Calculated properties

Mg2HgZn3O6 in P3m1, trigonal / HSEsol / calculated band-gap energy: 1.2 eV
SrAcAlO4 in I4mm, tetragonal / PBEsol / Voigt–Reuss–Hill shear modulus: 78.54 GPa / Hill-averaged Young's modulus: 200.9 GPa / stiffness matrix element C11: 247.5 GPa / stiffness matrix element C12: 96.29 GPa / stiffness matrix element C13: 114.2 GPa
Ag2Au2Br3Cl5 in P1 / rVV10 / electron effective mass: 1.16 m0
ordered W0.5Mo0.5S2 in P-6m2, hexagonal, ε_biax = +1.5% in the (0001) plane / rev-vdW-DF2 / E(ε) − E(0): 6.852 meV per atom / ⟨σ_∥⟩ (tension positive): 3.999 GPa
Mg4Se3Te in R3m / BEEF-vdW / average volume per atom: 29 A^3/atom
CdBe3Te4 in R3m, rhombohedral / r2SCAN / total (electronic + ionic) dielectric constant: 9
NiCo2Sn2 in P-6m2, hexagonal / HSE06 (remark: not the ground state; doubtful: the run may have ended in a false, metastable or unconverged electronic or spin state; without LO-TO splitting) / ω_max(Γ): 244 cm^-1
SrMgPt2Sn in I-4m2, tetragonal / GAM / formation energy per atom: -0.5 eV per atom
LiMgPdSn in F-43m, cubic / HISS / calculated band-gap energy: 0.0 eV
zincblende indium(III) phosphide, ε_biax = -1% in the (110) plane / r2SCAN (remark: without LO-TO splitting) / ω_max(Γ): 303 cm^-1 [experiment: unstrained InP (zinc blende (B3), F-43m): highest zone-centre phonon = 306.9 cm⁻¹ (confocal micro-Raman)]
Ir4Cd4AlB in C2/m / r2SCAN / near-Fermi-level density of states (DOS, window half-width ≈ 0.2 eV): 0.362 states/eV per atom
Hf3Rh6Zn2Ga in Immm, orthorhombic / TM / near-Fermi-level density of states (DOS, window half-width ≈ 0.4 eV): 0.450 states/eV per atom
Al2O3 in P63/mmc / PET-MAD-S 1.6 (machine-learned potential) / lattice thermal conductivity (κ_xx + κ_yy + κ_zz)/3 at 300 K: 13.33 W m-1 K-1 / phonon thermal conductivity perpendicular to the c-axis at 300 K: 12.98 W m-1 K-1 / κ_L,c(300 K): 14.04 W m-1 K-1 / orientation-averaged phonon thermal conductivity at 300 K for isotopically pure material: 13.34 W m-1 K-1 [experiment: Al2O3 (R-3c): thermal conductivity = 37.7 W/(m K) (in the basal plane, 295 K, lock-in micro-thermography); Al2O3 (hexagonal, R-3c): thermal conductivity = 30 W/(m K); Al2O3 (sapphire, R-3c): thermal conductivity = 40 W/(m K) (single crystal, along c, 298 K)]
In2Al3P4Sb in R3m, rhombohedral, ε_biax = -1% in the (11-20) plane / r2SCAN (remark: without LO-TO splitting) / ω_max(Γ): 455 cm^-1
MgZn3S3Se in Amm2, orthorhombic / optB88-vdW / average volume per atom: 22 A^3/atom
Ag3Zn in P63/mmc, hexagonal / PBEsol / phonon-limited basal-plane resistivity at 300 K: 5.247 μΩ cm / phonon-limited electrical resistivity ρ_c at 300 K: 3.713 μΩ cm / electron-phonon coupling parameter: 0.271 / electron mean free path at 300 K: 21.67 nm
In5N2P2As in R3m, rhombohedral / PET-MAD-S 1.6 (machine-learned potential) (remark: without LO-TO splitting) / ω_max(Γ): 540 cm^-1
Ti2MoAu in Fm-3m, cubic / HSE06 / near-Fermi-level density of states (DOS, window half-width ≈ 0.2 eV): 0.768 states/eV per atom / Fermi-surface average of v_F: 3.638 10⁵ m/s / Voigt–Reuss–Hill shear modulus: 73.38 GPa / Hill-averaged Young's modulus: 194.5 GPa / stiffness matrix element C11: 280.8 GPa / stiffness matrix element C12: 137.5 GPa
La3YSe6 in P3m1, trigonal / r2SCAN / average volume per atom: 30 A^3/atom
SrCdF4 in Cmc21 / PBEsol / direction-averaged optical dielectric constant: 2.441 / isotropically averaged refractive index n(λ → ∞): 1.562
Hf4VS6Se4 in P3m1, trigonal / rVV10 / magnetic moment: 0.1 μ_B/atom
VTi3C4 in Cmmm, orthorhombic / PBEsol / near-Fermi-level density of states (DOS, window half-width ≈ 0.2 eV): 0.315 states/eV per atom / Voigt–Reuss–Hill shear modulus: 205.4 GPa / Hill-averaged Young's modulus: 496.1 GPa / Poisson's ratio (Hill): 0.208 / longitudinal wave speed c_L in a polycrystal: 10.29 km s⁻¹ / shear sound speed (polycrystalline): 6.246 km s⁻¹
antiperovskite Lu3AlC in Pm-3m / r2SCAN (remark: without LO-TO splitting) / ω_max(Γ): 402 cm^-1
Ba3AlO4F in I4/mcm, tetragonal / HSE06 / calculated lowest direct bandgap: 5.485 eV
Ag3Pd in I4/mmm, tetragonal / PBEsol / calculated band-gap energy: 0.0 eV
LiBiTi2O6 in P4mm / vdW-DF3-opt1 / lowest optical-branch frequency at the BZ center (negative for an imaginary mode): 58.88 cm^-1
SrCuAgSnSSe3 in P1, triclinic / r2SCAN / crystal density: 5.290 g cm⁻³ / ⟨d_NN⟩: 2.511 Å / cell length a: 6.436 Å / b-axis length: 6.436 Å / cell length c: 6.441 Å / ⟨d_NN⟩ (Sn site, 4-fold coordination): 2.514 Å
CsRb2At3 in P-3m1, trigonal, +1% biaxial strain parallel to (0001), zero out-of-plane strain / r2SCAN / ⟨d_NN⟩: 3.854 Å / shortest Cs–neighbor distance in the first coordination shell: 3.974 Å / longest Cs bond length in the first coordination shell: 3.974 Å
NaMg2InSe3S in Cm, monoclinic / PET-OMAD-S (machine-learned potential) / formation energy per atom: -1.0 eV per atom
Cu2HgZrSe2Te2 in Fmm2, orthorhombic, +2% biaxial strain parallel to (100), zero out-of-plane strain / PBEsol (remark: without LO-TO splitting) / ω_max(Γ): 243 cm^-1
TiTaC in R3m, rhombohedral / r2SCAN / calculated band-gap energy: 0.0 eV
CaBa4Se3S2 in Cm, monoclinic / r2SCAN / average volume per atom: 33 A^3/atom